DFT results

* Sc2MnNi3 (Cmmm, No. 65), uniaxial strain ε = +0.8% along [001]: DFT (PBEsol) longest distance from Ni to its first shell of neighbours 3.213 Å, mean transverse strain -0.357 %
* magnesium sesquicarbide (C2/m, No. 12): DFT-LDA formation energy 0.27 eV per atom [expt.: Mg2C3 (hexagonal): formation enthalpy = 79.5 kJ/mol (298.15 K)]
* B7As3Sb4 (R3, No. 146), ε_biax = -3.6% in the (0001) plane: r2SCAN meta-GGA mean electron effective mass 0.33 electron masses
* Mg3Nb2S8 (C2/m, No. 12): r2SCAN-L mean electron effective mass 2.21 electron masses
* LaPo (Fm-3m): r2SCAN meta-GGA (remark: doubtful) formation energy -1.49 eV per atom
* CaTiN2 (Pmmn, No. 59): DFT (PBEsol) shear modulus (Hill average) 60.94 GPa, Young's modulus (Hill average) 158.0 GPa, Poisson's ratio (Hill average) 0.296, longitudinal speed of sound in a polycrystal 7.575 km/s, transverse speed of sound in a polycrystal 4.074 km/s
* HfCuIn (P-62m), +1% biaxial strain in the (0001) plane: DFT (PBEsol) density of states within about 0.2 eV of the Fermi level 0.408 states/eV per atom, energy relative to the unstrained cell 1.635 meV/atom, mean in-plane stress, positive in tension 1.463 GPa
* La2YBiO4Te2 (Amm2, No. 38): r2SCAN meta-GGA longest distance from O to its first shell of neighbours 2.386 Å
* Fe3Co4Si (I4/mmm): MS-PBEl net magnetic moment 1.90 μB per atom
* LaLuAl2O6 (P4/mmm, No. 123), under 12 GPa: HSE06 hybrid DFT computed smallest direct gap 5.274 eV, hole mass (harmonic mean over directions) 0.813 m_e
* Sn3Si6C (Imm2, No. 44): PET-OMAD-S (machine-learned potential) lowest optical phonon at the zone centre (negative if imaginary) 49.46 cm⁻¹
* FePtNi3 (Cmcm, No. 63): PBEsol+DMFT largest lasting moment of a d shell in the paramagnet 2.562 μB, largest instantaneous moment of a d shell 2.780 μB
* Mg4PdPt2 (R-3m): HISS volume 17.6 Å³ per atom
* Sr3CaHg4O8 (Pm): HSE06 hybrid DFT computed band gap 1.52 eV
* GeSi5 (P2/c, No. 13), ε_biax = +3% in the (001) plane: MS2 hole mass (harmonic mean over directions) 0.233 m_e, energy relative to the unstrained cell 19.53 meV/atom, mean in-plane stress, positive in tension 4.978 GPa
* CaGe2S3 (I4/mmm, No. 139), lattice fixed to that of CaSn2S3: DFT-LDA hole mass (harmonic mean over directions) 0.147 m_e
* Y3Rh2NiIn3 (P-62m, No. 189): PET-OMat-S (machine-learned potential) elastic constant C44 46.48 GPa, Poisson's ratio (Hill average) 0.355, longitudinal speed of sound in a polycrystal 4.019 km/s, transverse speed of sound in a polycrystal 1.908 km/s, elastic Debye temperature 231.7 K
* sulphur (C2/m, No. 12): DFT-LDA volume 19.8 Å³ per atom [expt.: S (Fddd): volume = 26.15 Å³/atom (293 K, diffraction)]
* BaAu2Al2 (P4/nmm, No. 129), under 0.5 GPa: r2SCAN meta-GGA volume 22.5 Å³ per atom
* Pt3Ni4Cu (I4/mmm), at 5 GPa: DFT (PBEsol) net magnetic moment 0.37 μB per atom
* TaTiW2 (P42/mmc, No. 131): TPSS (remark: doubtful: it includes the strain energy of another functional's geometry) energy relative to the Fm-3m order 9.213 meV/atom
* Cu3AsTe4 (Pmn21, No. 31), ε_biax = +0.75% in the (001) plane: r2SCAN meta-GGA computed band gap 0.00 eV
* lutetium pyrosilicate (C2/m, No. 12), sheared by +2.25% between the [001] and [010] axes: vdW-DF-cx computed band gap 4.71 eV [expt.: unstrained Lu2Si2O7 (C2/m): optical gap = 7.15 eV (10 K, exciton peak in synchrotron VUV luminescence excitation)]
* NbCoNiAl (P4/nmm): r2SCAN meta-GGA computed band gap 0.00 eV